Computed values

[DFT-r2SCAN] NiCu2Sn4 (space group C2/m), [001] axis strained uniaxially by +1%: density of states within about 0.2 eV of the Fermi level = 0.334 states/eV per atom, energy relative to the unstrained cell = 0.638 meV/atom, uniaxial stress, positive in tension = 1.011 GPa
[AM05] Ti2SiC (space group P4/mmm), [100] axis strained uniaxially by -0.5%: density of states within about 0.2 eV of the Fermi level = 0.219 states/eV per atom, mean Fermi velocity = 3.334 10⁵ m/s
[DFT (LDA)] CuGaSe2 (space group P3m1), on the lattice of CuInSe2: density of states within about 0.2 eV of the Fermi level = 0.236 states/eV per atom
[optB88-vdW] La2Ag2SiSn (space group P3m1): density of states within about 0.2 eV of the Fermi level = 0.255 states/eV per atom
[v2-sregTM] BeAg2SnO4 (space group I-4), using the BeAg2GeO4 cell parameters: density of states within about 0.2 eV of the Fermi level = 0.276 states/eV per atom
[HISS+SOC] ZrAlC2 (space group P4/mmm): density of states within about 0.2 eV of the Fermi level = 0.509 states/eV per atom, mean Fermi velocity = 4.925 10⁵ m/s
[DFT-PBEsol] SrEuIr4Ge4 (space group Cmmm): density of states within about 0.2 eV of the Fermi level = 0.622 states/eV per atom, spin polarisation near the Fermi level = 55.67 %, shear modulus (Hill average) = 77.15 GPa, Young's modulus (Hill average) = 191.6 GPa, largest spin moment on one atom = 6.722 μB, Poisson's ratio (Hill average) = 0.242
[AM05] Mo4Ru3Al (space group P4/mmm), using the Ta4Ru3Al cell parameters: density of states within about 0.2 eV of the Fermi level = 1.036 states/eV per atom
[DFT (LDA)] PtB (space group P-3m1): density of states within about 0.2 eV of the Fermi level = 0.088 states/eV per atom
[DFT-r2SCAN] MnRh2 (space group C2/m) (remark: not the ground state): density of states within about 0.2 eV of the Fermi level = 1.023 states/eV per atom, spin polarisation near the Fermi level = 40.39 %, largest spin moment on one atom = 3.870 μB
[DFT-HSE06] HfTiHg (space group P4/nmm): density of states within about 0.2 eV of the Fermi level = 0.648 states/eV per atom
[DFT-PBEsol] TaPb2CGe2 (space group I-4m2): density of states within about 0.2 eV of the Fermi level = 0.505 states/eV per atom
[DFT-HSE06] SnPbGe2Te6 (space group P312), -1% equibiaxial strain in (0001): density of states within about 0.2 eV of the Fermi level = 0.203 states/eV per atom
[DFT-r2SCAN] La2PdIrGa4 (space group Amm2): density of states within about 0.2 eV of the Fermi level = 0.570 states/eV per atom
[AM05] Ti2VGe6 (space group C222): density of states within about 0.2 eV of the Fermi level = 0.396 states/eV per atom
[rVV10] HfTaAsP (space group P-6m2): density of states within about 0.2 eV of the Fermi level = 0.426 states/eV per atom
[DFT-PBEsol] Ti2V3C4 (space group C2/m), 4 GPa: density of states within about 0.2 eV of the Fermi level = 0.410 states/eV per atom
[rev-vdW-DF2] Fe7Al2 (space group P-3m1), 9 GPa: density of states within about 0.2 eV of the Fermi level = 0.894 states/eV per atom, spin polarisation near the Fermi level = -17.70 %, largest spin moment on one atom = 2.248 μB
[rev-vdW-DF2] Sn2SiGe3 (space group Imm2): density of states within about 0.2 eV of the Fermi level = 0.074 states/eV per atom
[OFR2] TiCoNiAl (space group F-43m): density of states within about 0.2 eV of the Fermi level = 0.681 states/eV per atom, mean Fermi velocity = 2.569 10⁵ m/s, spin polarisation near the Fermi level = -5.74 %, largest spin moment on one atom = 1.078 μB
[WC] Ta4Nb4MnFe (space group Cmmm): density of states within about 0.2 eV of the Fermi level = 0.791 states/eV per atom
[DFT (LDA)] LiCu6Ge (space group P-6m2), using the PdCu6Ge cell parameters: density of states within about 0.2 eV of the Fermi level = 0.294 states/eV per atom
[HSEsol] TiPdAu (space group I4mm), -0.5% equibiaxial strain in (110): density of states within about 0.2 eV of the Fermi level = 0.327 states/eV per atom, mean Fermi velocity = 5.332 10⁵ m/s, energy relative to the unstrained cell = 0.984 meV/atom, mean in-plane stress, positive in tension = -2.061 GPa
[DFT-HSE06] Mn2CoIn (space group F-43m) (remark: not the ground state): density of states within about 0.2 eV of the Fermi level = 0.521 states/eV per atom, spin polarisation near the Fermi level = -58.96 %, largest spin moment on one atom = 4.380 μB
[vdW-DF-cx] LaAuAl (space group P-62m), on the lattice of LaNiAl (remark: doubtful): density of states within about 0.2 eV of the Fermi level = 0.379 states/eV per atom
[WC] ZrNbN2 (space group P4/mmm), +1.12% shear strain between [110] and [001]: density of states within about 0.2 eV of the Fermi level = 0.451 states/eV per atom, mean Fermi velocity = 8.269 10⁵ m/s
[r2SCAN+SOC] Ga4AlN2As3 (space group R3m): density of states within about 0.2 eV of the Fermi level = 0.054 states/eV per atom
[DFT-r2SCAN] cobaltous oxide (CoO) (space group P42/mmc), using the CrO cell parameters (remark: doubtful: the cells may be in different spin or electronic states, so their differences needn't come from the stated change): density of states within about 0.2 eV of the Fermi level = 0.438 states/eV per atom, mean Fermi velocity = 2.067 10⁵ m/s, spin polarisation near the Fermi level = 15.89 %
[DFT-PBEsol] Nb (space group Im-3m), -2% biaxial strain in the (001) plane: density of states within about 0.2 eV of the Fermi level = 1.480 states/eV per atom, mean Fermi velocity = 5.691 10⁵ m/s, Drude plasma energy (mean over directions) = 9.573 eV, Drude plasma energy (in the basal plane) = 9.675 eV, Drude plasma energy (along c) = 9.364 eV, resistivity times mean free path, ρλ (mean over directions) = 3.764 10⁻¹⁶ Ω m² [expt.: unstrained Nb (Im-3m): plasma energy 7.21 eV (from infrared Drude fit, optical), product of resistivity and mean free path 3.72 10⁻¹⁶ Ω m² (the material constant of Mayadas et al.)]
[PBEsol+D3(BJ)] Ge7C (space group Amm2): density of states within about 0.2 eV of the Fermi level = 0.135 states/eV per atom
[WC] VMo (space group Pm-3m): density of states within about 0.2 eV of the Fermi level = 0.689 states/eV per atom, mean Fermi velocity = 6.608 10⁵ m/s
[DFT-r2SCAN] RbTcF6 (space group Fm-3m), +3% biaxial strain in the (110) plane, other dimensions held (remark: doubtful: the average over energy may be far from the value at the Fermi level itself, and can even change the other way): density of states within about 0.2 eV of the Fermi level = 2.086 states/eV per atom